Computed values

formula, space group, system, functional, remark, mean atomic volume [Å3/atom], observed
ordered Ta1.5Nb0.5O5, "Pm, No. 6", (001) in-plane biaxial strain of -2.4%, PET-OMAD-S (machine-learned potential), -, 13.5, -
tungstenite (WS2), "P63/mmc, No. 194", -, GFN1-xTB (tight binding), doubtful: it relaxed to a cell whose proportions differ from the given one's by over 8%, 17.1, volume = 17.68 Å³/atom (diffraction)
LaScNb2O8, "I-4, No. 82", uniaxially strained by -1.5% along [001], DFT-PBEsol, -, 12.1, -
ScAg2, I4/mmm, -, SevenNet-0 (machine-learned potential), -, 19.2, -
PtSe2, Pa-3, at 3 GPa, DFT-PBEsol, -, 18.9, PtSe2 (P-3m1) at ambient pressure: volume = 20.18 Å³/atom (diffraction)
NbAs, Fm-3m, -, DFT-PBE, -, 18.5, NbAs (I41md): volume = 17.39 Å³/atom (diffraction)
zincblende ZnO, -, (111) in-plane biaxial strain of +1.5%, rigid-ion Morse (force field), -, 11.9, "unstrained ZnO (P63mc): volume = 11.90 Å³/atom (293 K, diffraction)"
Y2ScAlO6, P4/mmm, at 10 GPa, PET-OMat-S (machine-learned potential), -, 11.0, -
Ti2W2C3N, "Fmm2, No. 42", -, DFT-PBE, -, 10.5, -
ordered Mg0.4Cd0.6Te, "Imm2, No. 44", -, MACE-MPA-0 (machine-learned potential), -, 35.9, -
LaScO3, "P3m1, No. 156", P = 4.5 GPa, SCAN, -, 13.4, LaScO3 (Pnma) at ambient pressure: volume = 13.31 Å³/atom (diffraction)
Tl2LiScF6, "Fm-3m, No. 225", P = 6 GPa, DFT-r2SCAN, -, 13.2, -
huntite-type LaFe3B4O12, -, -, DFT-PBEsol, not the ground state, 10.2, volume = 10.09 Å³/atom (diffraction)
pyrite-type PtP2, "Pa-3, No. 205", (001) in-plane biaxial strain of +1.5%, PET-OMat-S (machine-learned potential), -, 16.2, unstrained PtP2 (Pa-3): volume = 15.40 Å³/atom (diffraction)
SnSi4CGe4, "Cm, No. 8", (001) in-plane biaxial strain of +0.8%, DFT-r2SCAN, -, 20.0, -
LiGaGe-type LiZnSb, -, P = 3 GPa, DFT-PBE, -, 19.6, -
TiTaVSi6, "P2, No. 3", -, PET-MAD-S 1.6 (machine-learned potential), -, 13.5, -
GeSi2, Cm, -, PET-OMat-S (machine-learned potential), -, 23.2, -
TaV4WC6, P-6, -, DFT-PBEsol, -, 9.7, -
ordered In0.25Al0.75As0.75Sb0.25, "Ima2, No. 46", -, DFT-PBEsol, -, 25.7, -
ordered Hg0.8Zn0.2Se, "R3m, No. 160", uniaxially strained by -1% along [0001], DFT-PBEsol, -, 27.6, -
Ca2TiSnO6, P4/mmm, -, DFT-PBE, -, 12.6, -
ordered Sn0.1Si0.4Ge0.5, "R3m, No. 160", (0001) in-plane biaxial strain of -0.75%, GFN1-xTB (tight binding), -, 23.8, -
Cs2CoSe2, "Ibam, No. 72", (100) in-plane biaxial strain of -0.8%, PET-OMat-S (machine-learned potential), not the ground state, 35.5, -
LiMg3, "Fm-3m, No. 225", -, DFT-PBE, -, 21.6, -
ε-Cu3Sn, "Pmmn, No. 59", (001) in-plane biaxial strain of +2.4%, SevenNet-l3i5 (machine-learned potential), -, 14.6, unstrained Cu3Sn (Pmmn): volume = 14.05 Å³/atom (diffraction)
ordered AlAs0.5P0.5, "R3m, No. 160", (11-20) in-plane biaxial strain of +1.5%, SevenNet-0+D3(BJ) (machine-learned potential), -, 21.8, -
LiIr2Sn, "Fm-3m, No. 225", -, DFT-PBEsol, -, 14.4, -
NbMoN2, "P-3m1, No. 164", uniaxially strained by -2% along [0001], DFT-PBEsol, -, 10.1, -
Na9Ga4, Cmcm, +3% biaxial strain in the (001) plane, MACE-MPA-0 (machine-learned potential), -, 28.0, -
Au3Zn, "Pm-3m, No. 221", -, DFT-r2SCAN, -, 16.7, Au3Zn (Cmce): volume = 16.26 Å³/atom (diffraction)
BiPb2TaO6, "Fm-3m, No. 225", -, DFT-PBE, -, 15.9, -